Simulation summary

Formula; Space group; Case; Method; Remark; Result; observed
tetragonal SnFeCd; P4/nmm, #129; -; DFT-LDA; -; "average DOS within approximately ±0.4 eV of the Fermi level 0.951 states/eV per atom; highest spin moment of any atom 2.546 μB"; -
CdZn3Se4; Pm; -; r2SCAN+D3(BJ)-ATM; doubtful: it includes the strain energy of another functional's geometry; formation energy from the elements -0.8 eV atom⁻¹; -
L12 SnPt₃; Pm3̄m, #221; -; WC; -; volume 16 Å³ per atom; volume = 16.00 Å³/atom (diffraction)
orthorhombic Be₃HgS₂Se₂; Pmm2, #25; ε_biax = +1.6% in the (001) plane; evGW0@r2SCAN; -; computed VBM–CBM gap 2.8 eV; -